evGW0@PBEsol run on tetragonal AlKTe2 (P42/m, no. 84) finished: calculated bandgap = 3.63 eV
PBEsol run on monoclinic Rh6Ru2Cr (C2/m, no. 12), +2.4% biaxial strain in the (001) plane, other dimensions held finished: calculated bandgap = 0.00 eV
PBEsol run on Nb2AlN (P63/mmc), +2.4% biaxial strain in the (10-10) plane finished: calculated bandgap = 0.00 eV
evGW@r2SCAN run on orthorhombic magnesium difluoride (Cmce, no. 64) finished: calculated bandgap = 12.90 eV; vs experimental value: MgF2 (P42/mnm): band gap 12.4 eV (reflectance)
HSEsol run on Tl2PdF3I (Amm2) finished: calculated bandgap = 1.94 eV
revM06 run on triclinic GaInZnSe3Te (P1, no. 1), -1.2% uniaxial strain along [100] finished: calculated bandgap = 3.42 eV
HSE12 run on tetragonal Hf3Te2 (I4/mmm, no. 139) finished: calculated bandgap = 0.00 eV
optB88-vdW run on orthorhombic AlCdH5 (Immm, no. 71) finished: calculated bandgap = 0.00 eV